DFT results

When Pd4Mn (space group I4/m, tetragonal) is calculated with r2SCAN meta-GGA, the magnetization M is 0.00 μB per atom. When GaCuBa2S4 (space group I-4, tetragonal) is calculated with HSE06 hybrid DFT, the E_form is -1.45 eV/atom. When ScBO (space group R-3m, rhombohedral) is calculated with r2SCAN+rVV10, the shear modulus μ is 84 GPa and the modulus of elasticity is 213 GPa. When SrGeO3 (space group P-1) is calculated with HSE06 hybrid DFT, the calculated band gap Eg is 5.38 eV. In the lab, SrGeO3 (cubic perovskite, Pm-3m) shows a band gap of 2.7 eV. We ran r2SCAN+rVV10 on Al5Ir8MgCs2Ge2 (space group I4/mmm, tetragonal) and found that its ρ_calc is 10.86 g cm⁻³, its E_coh is 5.74 eV/atom and its density of states at the Fermi level is 0.359 per eV per atom. When Bi16Ge3Si9O47(O2) (space group P1) is calculated with HSE06 hybrid DFT, the E_form is -1.85 eV/atom. We ran HSE06 hybrid DFT on Th2YKO6 (space group P-3m1, trigonal) and found that its calculated Eg (direct) is 5.27 eV. When KSbF5 (space group P1, triclinic) is calculated with r2SCAN+rVV10, the E_form is -2.75 eV/atom. When NaBiS2 (space group Fd-3m) is calculated with r2SCAN meta-GGA, the ρ_calc is 5.16 g cm⁻³, the energy relative to competing phases is -94 meV/atom and the E_coh is 3.19 eV/atom. When a neutral Te vacancy defect in YCa4SbTe4 (space group I4/m, tetragonal) is calculated with r2SCAN+rVV10, the ΔM_tot per vacancy is 0.00 μ_B. When VNi5Ge3 (space group P63/mcm) is calculated with r2SCAN meta-GGA, the atomic volume is 11.9 Å³ per atom. We ran r2SCAN meta-GGA on the GaCuSi2As4(102) surface (space group I-42m, tetragonal) and found that its E_vac − E_VBM is 4.94 eV. When the (021) surface of ZrPtGa2 (space group Cmcm) is calculated with r2SCAN meta-GGA, the vacuum work function is 3.88 eV. We ran r2SCAN meta-GGA on RuCu3O6 (space group R-3, rhombohedral) and found that its E_form is -0.76 eV/atom. When Al2SbO5F (space group Pnma, orthorhombic) is calculated with r2SCAN meta-GGA, the bulk modulus K is 200 GPa. When Zr4HfN (space group C2/c, monoclinic) is calculated with DFT (PBEsol), the E_form is -0.68 eV/atom. When the Ru3Ni(10-10) surface (space group P63/mmc, hexagonal) (without spin polarization) is calculated with r2SCAN meta-GGA, the vacuum work function is 4.93 eV. We ran r2SCAN meta-GGA on the TaHfAlO6(001) surface (space group Pbcn, orthorhombic) and found that its surface formation energy is 1.40 J/m². We ran r2SCAN meta-GGA on the SnAu2BaSe4(011) surface (space group C2221, orthorhombic) and found that its surface formation energy is 0.22 J/m². We ran r2SCAN meta-GGA on AuZn3LuO5 (space group R3m, rhombohedral) and found that its E_form is -1.94 eV/atom. We ran optB86b-vdW on α-lead(II) oxide and found that its ρ_calc is 9.11 g cm⁻³ and its energy relative to competing phases is -191 meV/atom. In experiments on PbO (P4/nmm), the density is 9.14 g/cm³ (litharge, printed as specific gravity). We ran RPBE on the Al2Cu3(001) surface (space group Cmcm, orthorhombic) (slab: large) and found that its ΔE_Cl (RPBE) is -0.67 eV. We ran r2SCAN meta-GGA on Sr3Ni2O6 (space group R-3c) and found that its shear modulus μ is 71 GPa and its modulus of elasticity is 181 GPa. We ran r2SCAN meta-GGA on the (010) surface of PaVO5 (space group Pba2) and found that its surface formation energy is 0.72 J/m².